Computed values

Calculations on WTaC2 [Imm2] with PBE yield a volume of 11.0 Å³ per atom. As measured, Pt (Fm-3m) at ambient pressure has a volume of 15.09 Å³/atom (diffraction). With PBE, we obtain for Pt [Fm-3m] (at 3 GPa) a volume of 15.4 Å³ per atom. Calculations on MgLu [R-3m, No. 166] with PET-OMAD-S (machine-learned potential) yield a shear modulus (Hill average) of 23.55 GPa, a Young's modulus (Hill average) of 60.60 GPa, an elastic constant C11 of 96.52 GPa, an elastic constant C12 of 29.14 GPa, an elastic constant C13 of 16.26 GPa and an elastic constant C33 of 109.3 GPa. Calculations on MgZn3Se4 [I-42m, No. 121] with PET-MAD-S 1.6 (machine-learned potential) yield a bulk modulus of 57 GPa. Experiment gives LaCuSi (P63/mmc) a volume of 21.41 Å³/atom (diffraction). Calculations on LaCuSi [P63/mmc] with PET-OMAD-S (machine-learned potential) (remark: doubtful: it relaxed to a cell whose proportions differ from the given one's by over 8%) yield a volume of 20.4 Å³ per atom. With LDA, we obtain for beta-NaN3 a volume of 13.4 Å³ per atom. With PBEsol, we obtain for MgPb3Se4 [Pm-3m, No. 221] a density of 7.439 g/cm³, a mean distance to the nearest neighbour of 2.994 Å, a lattice constant a of 5.988 Å, a mean distance from Pb to its 6 nearest neighbours of 2.994 Å and a mean distance from Mg to its 6 nearest neighbours of 2.994 Å. With PBEsol, we obtain for Cd3MgS4 [P-4m2, No. 115] an elastic constant C13 of 54.05 GPa, an elastic constant C33 of 71.01 GPa, an elastic constant C44 of 26.21 GPa, a Poisson's ratio (Hill average) of 0.368, a longitudinal speed of sound in a polycrystal of 4.468 km/s and a transverse speed of sound in a polycrystal of 2.040 km/s. As measured, unstrained TaP (I41md) has a resistivity of 77.98 μΩ cm (single crystal, in the basal plane, 300 K, dc transport in a PPMS). With r2SCAN, we obtain for TaP [P6_3/mmc, No. 194] (with the lattice vectors of VP) a resistivity at 300 K of 15.1 μΩ cm. When SrPb (Cmcm) is measured, a = 5.018, b = 12.23, c = 4.648 Å (diffraction, on the paper's own axes). With PBEsol, we obtain for SrPb [Cmcm, No. 63] a density of 6.913 g/cm³, a mean distance to the nearest neighbour of 3.262 Å, a lattice constant a of 5.037 Å, a lattice constant b of 12.19 Å, a lattice constant c of 4.613 Å and a mean distance from the Pb site to its 2 nearest neighbours of 3.092 Å. Calculations on NbRuNiSi2 [I-4m2, No. 119] with LDA yield a density of states within about 0.2 eV of the Fermi level of 0.537 states/eV per atom. With PBEsol, we obtain for Be3ZnTe4 [P-43m] a volume of 23.5 Å³ per atom. Calculations on B2AsBi [P-4m2, No. 115] (with the lattice vectors of B2AsSb) with HSE06 yield a theoretical smallest direct gap of 1.308 eV. Calculations on zinc-blende GaAs [F-43m, No. 216] (biaxial ε∥ = +2.4%, (001) plane) with PBE yield an energy relative to the unstrained cell of 8.340 meV/atom and a mean in-plane stress, positive in tension of 2.277 GPa. With r2SCAN, we obtain for CdZnSe2 [P-4m2, No. 115] a volume of 25.6 Å³ per atom. With PBEsol on HSE06 bands with spin–orbit coupling, we obtain for BeZnSeTe [R3m, No. 160] (uniaxial [0001] strain of +3%) an electron mobility at 300 K (mean over directions) of 795.9 cm²/(V s), an electron mobility at 300 K (along the stress) of 853.2 cm²/(V s), an electron mobility at 300 K (across the stress, on average) of 767.2 cm²/(V s), a hole mobility at 300 K (mean over directions) of 227.1 cm²/(V s), a hole mobility at 300 K (along the stress) of 77.03 cm²/(V s) and a hole mobility at 300 K (across the stress, on average) of 302.1 cm²/(V s).